Simulation summary

nitratine (sodium nitrate) / PBE+D3(BJ) / calculated direct gap E$_g$,dir 3.099 eV
H2 K1 O3 P1 Te1 [Cm, No. 8] / r²SCAN / calculated VBM–CBM gap 3.49 eV
Ga1 N4 Sc3 [R-3m, No. 166] / PET-MAD-S 1.6 (machine-learned potential) / volume per atom 10.8 Å³ per atom
C3 Si2 Ti1 [I-4m2, No. 119], +2% (001) biaxial strain / GGA-PBE / relative change in the (001) interplanar spacing -1.672 %
La1 O4 Pb1 Sc1 [I4mm, No. 107] / GGA-PBE / directionally averaged hole effective mass (harmonic mean) 0.850 m₀
Au1 Cu2 [Fm-3m, No. 225] / MACE-MPA-0 (machine-learned potential) / volume per atom 17.5 Å³ per atom
O4 Si1 Sn1 [Ima2, No. 46] / rigid-ion Morse (force field) / wavenumber of the lowest-lying optical phonon at the Brillouin zone centre (negative if imaginary) -89.74 cm-1
Pb2TiSnO6 [P4/mmm] / GGA-PBEsol (remark: doubtful) / CBM effective mass 0.70 m₀
Hg1 Li2 Sn1 [F-43m, No. 216] / GGA-PBEsol / calculated VBM–CBM gap 0.00 eV
Al1 B1 N2 [R3m, No. 160], -0.5% (0001) biaxial strain / PET-MAD-S 1.6 (machine-learned potential) (remark: without LO-TO splitting) / highest Γ-point phonon frequency 1050 cm-1
Gd1 Li1 O1 S1 [P4/nmm, No. 129] / MACE-MPA-0 (machine-learned potential) / E$_{form}$ -2.47 eV/atom
C2 N4 Ta5 W1 [Cm, No. 8] / GGA-PBE / E$_{form}$ -0.84 eV/atom
SiO2 [Imma], +0.8% biaxial strain in the (100) plane / non-SCC DFTB (tight binding) / volume per atom 18.0 Å³ per atom; vs measured: unstrained SiO2 (P3221): volume 13.03 Å³/atom (diffraction)
Mo1 N3 Ti2 [P-3m1, No. 164], at 1.5 gigapascals / GGA-PBEsol / lattice parameter along the a axis 2.951 angstrom / c lattice constant 7.483 angstrom / mass density 6.878 g/cm3 / mean nearest-neighbour distance 2.099 angstrom / minimum first-shell distance around Mo 2.157 angstrom / first-shell Mo bond distance (max.) 2.157 angstrom
HfSnS4 [Cmmm], -2% biaxial strain in the (001) plane / PET-OMat-S (machine-learned potential) / volume per atom 22.8 Å³ per atom
Ge1 Sn1 Te2 [R-3m, No. 166] / GGA-PBEsol / lattice parameter along the a axis 4.305 angstrom / c lattice constant 21.19 angstrom / mass density 6.540 g/cm3 / mean nearest-neighbour distance 3.013 angstrom / minimum first-shell distance around Ge 2.975 angstrom / first-shell Ge bond distance (max.) 2.975 angstrom